{"formula": "SrFe2Al2O6", "sg": "I4cm", "xc": "DFT (r2SCAN)", "largest on-site spin moment [μB]": 3.670}
{"formula": "BaSr3VO6", "sg": "R-3c", "xc": "PBE+U", "largest on-site spin moment [μB]": 0.980}
{"formula": "BaFe2HfO6", "sg": "R3", "case": "(10-10) in-plane biaxial strain of +2%, no out-of-plane cell relaxation", "xc": "DFT-PBE", "largest on-site spin moment [μB]": 3.758, "E_strained − E_unstrained [meV per atom]": 6.138, "average in-plane stress (tensile positive) [GPa]": 3.661}
{"formula": "Ag8VO6", "sg": "P63cm", "xc": "PBE+U", "largest on-site spin moment [μB]": 0.000}
{"formula": "manganese bromide", "sg": "C2/m", "case": "4.5 GPa", "xc": "DFT (LDA)", "largest on-site spin moment [μB]": 4.271, "experiment": "MnBr2 (trigonal, P-3m1) at ambient pressure: ordered moment = 5 μB (for Mn, 1.35 K)"}
{"formula": "Ba2GaVO6", "sg": "Fm-3m", "xc": "DFT (r2SCAN)", "largest on-site spin moment [μB]": 0.000}
{"formula": "MgEu2Hg2", "sg": "P4/mbm", "xc": "PBE+U", "largest on-site spin moment [μB]": 6.810}
{"formula": "Co22TlC6", "sg": "Fm-3m", "xc": "DFT-PBE", "largest on-site spin moment [μB]": 2.040}
{"formula": "AgCrS2", "sg": "P-3m1", "case": "on the lattice of NaCrS2", "xc": "DFT (r2SCAN)", "largest on-site spin moment [μB]": 2.915, "experiment": "unstrained AgCrS2 (R3m): ordered moment = 2.66 μB (for Cr, 1.5 K, neutron powder diffraction)"}
{"formula": "SrCaCr2O5", "sg": "Pmmm", "xc": "DFT-PBEsol", "remark": "not the ground state; doubtful", "largest on-site spin moment [μB]": 1.773}
{"formula": "RuPdGe", "sg": "P4/nmm", "xc": "DFT-PBEsol", "remark": "doubtful", "largest on-site spin moment [μB]": 0.264}
{"formula": "NaLiFe2F6", "sg": "Amm2", "case": "+0.5% uniaxial strain along [100]", "xc": "DFT-PBEsol", "largest on-site spin moment [μB]": 3.644, "E_strained − E_unstrained [meV per atom]": 0.016, "uniaxial stress (tension positive) [GPa]": 0.195}